Calculated properties

Calculations on the BaO₆Sb₂(0001) surface (space group P3̄1m) with band alignment in G0W0 (on r²SCAN's bands) (remark: about 2.8 eV more on a face of like energy) yield an ionisation energy by G0W0 at the most stable face of 6.34 eV and an electron affinity by G0W0 at the most stable face of 0.62 eV. Calculations on Pd4In3 (space group R-3) with r2SCAN meta-GGA yield a density of 10.66 g/cm³, an energy above competing phases of 21 meV/atom, a cohesive energy of 3.94 eV/atom and a states at Fermi level of 0.37 per eV per atom. Calculations on Cs₂NiO₂ (space group I4/mmm) (gap: HSE06, wavelength: 589, thickness: 500) with r²SCAN+U with independent particles and HSE06's gap yield an absorption coefficient at 589 nm of 0.00 per μm, a limiting solar efficiency of a film 500 nm thick of 0.0 %, an electronic permittivity by independent particles of 3.10 and a Abbe number of 23.1. Calculations on LaRhS₃ (space group Pnma) with r²SCAN+rVV10 yield a density of 5.80 g/cm³, an energy above competing phases of 2 meV/atom and a cohesive energy of 5.45 eV/atom. Calculations on the stannite-type Cu₂S₄SiZn(105) surface with r2SCAN meta-GGA yield a surface energy of 0.60 J/m2. With r²SCAN+rVV10, we obtain for HgCd3 (space group P63/mmc) an energy of formation of 0.00 eV/atom. In the lab, HgCd3 (phase not stated) shows a formation enthalpy of -0.74 kcal/mol, or -0.00802 eV/atom. With r²SCAN+rVV10, we obtain for AlBiTeZn (space group R3m) (remark: no self-trapped carrier was found) a hole self-trapping energy of 0.00 eV. Calculations on Be at an interstitial site (Beᵢ) in Mo₂Si (space group I4/mcm) with r2SCAN meta-GGA yield a binding energy of one added Be atom of -2.29 eV, a volume that one added Be atom takes up of 8.4 Å³ and a change of the cell's net moment with one Be atom added of 0.00 μB. Calculations on BaO₁₂SeSi₃Sm₄ (space group P6̄) with r2SCAN meta-GGA yield a density of 6.19 g/cm³ and an energy above competing phases of 30 meV/atom. Experimentally, BaO12SeSi3Sm4 (hexagonal, P63/m) has a density of 6.287 g/cm³ (single crystal, 153 K, calculated from X-ray cell). With r2SCAN meta-GGA, we obtain for La₄SSb₃ (space group P2/c) a shear modulus of 35 GPa and a Young's modulus of 87 GPa. With r2SCAN meta-GGA, we obtain for orthorhombic perovskite MgTiO3 (space group Pnma) a bulk modulus of 201 GPa. When MgTiO3 (R-3) is measured, the bulk modulus is 161 GPa (single crystal, high-pressure single-crystal X-ray diffraction). With r²SCAN+rVV10, we obtain for the O₆P₄(011) surface (space group P2₁/m) a surface energy of 0.13 J/m2. Calculations on Ta5Ga3 (space group I4/mcm) (face: (0 0 1)) with r²SCAN, with faces that a learned potential relaxed and DFT didn't yield a formation energy of a 5 nm particle, from slabs that a learned potential relaxed and DFT didn't of 0.012 eV per atom. Calculations on the Ce₅Si₃(101̄0) surface (space group P6₃/mcm) with r2SCAN meta-GGA yield a surface energy of 0.98 J/m2. Calculations on BaSr(O2)2 (space group Cmmm) with HSE06 hybrid DFT yield a calculated least direct gap of 4.25 eV. Calculations on CoGaMg (space group Imma) with r2SCAN meta-GGA yield a largest atomic moment of 1.52 μB, a magnetisation of 0.37 T, a size of the spin polarisation at Fermi level of 32 % and a lead of parallel spins over the best other order of 10 meV per magnetic atom. With r²SCAN+rVV10, we obtain for the B₁₂Lu(100) surface (space group Fm3̄m) a surface energy of 2.96 J/m2. With the study of a defect (r²SCAN, against HSE06's band edges), we obtain for an O atom occupying a Se lattice site (OSe) in AgCuHgSe₄Si (space group I4̄) a defect's formation energy in mid-gap, under the growth that favours it of 2.10 eV. Calculations on LaPd2In (space group P63/mmc) with r2SCAN meta-GGA yield a net moment of 0.00 μB/atom. With r²SCAN+rVV10, we obtain for Ag(C₄H₆N₂S)(NO₃) (space group P1̄) a calculated band gap of 2.88 eV. Calculations on GeMgP₂ (space group I4̄2d) with HSEsol yield a calculated band gap of 1.95 eV. Experimentally, GeMgP2 (sphalerite, F-43m) has a band gap of 2.0 eV. Calculations on the GeNiTb(101) surface (space group Pnma) (treated as non-magnetic) with r2SCAN meta-GGA yield a work function of 2.96 eV. With rev-vdW-DF2, we obtain for the MoNb₃Se₈(001) surface (space group Pm) a surface energy of 0.22 J/m2. With the study of a defect (r²SCAN, against HSE06's band edges), we obtain for Ni on Cu's site in BiCuOS (space group P4/nmm) a defect's formation energy in mid-gap, under the growth that favours it of 0.36 eV. With r2SCAN meta-GGA, we obtain for the CsCu₃S₂(310) surface (space group C2/m) an ionization energy of 3.47 eV. Calculations on Gd2ZnBi4 (space group P-4m2) with r²SCAN+rVV10 yield a volume of 28.3 Å³/atom. Calculations on C₂TiV₂ (space group Immm) with DFT (PBEsol) yield an energy of formation of -0.70 eV/atom. With HSE06 hybrid DFT, we obtain for CeLi₂N₂ (space group P3̄m1) a volume of 11.8 Å³/atom. With r²SCAN+rVV10, we obtain for HgTaTe2 (space group R-3m) an energy of formation of -0.26 eV/atom. Calculations on the Cu₄GdPd(110) surface (space group F4̄3m) with r2SCAN meta-GGA yield a surface energy of 1.61 J/m2. With r2SCAN meta-GGA, we obtain for the HfO₃₂Pd₂₃Sr₈(100) surface (space group I4̄m2) a surface energy of 1.70 J/m2. Calculations on the AlRe₂(001) surface (space group I4/mmm) with RPBE yield a surface energy of 2.51 J/m2.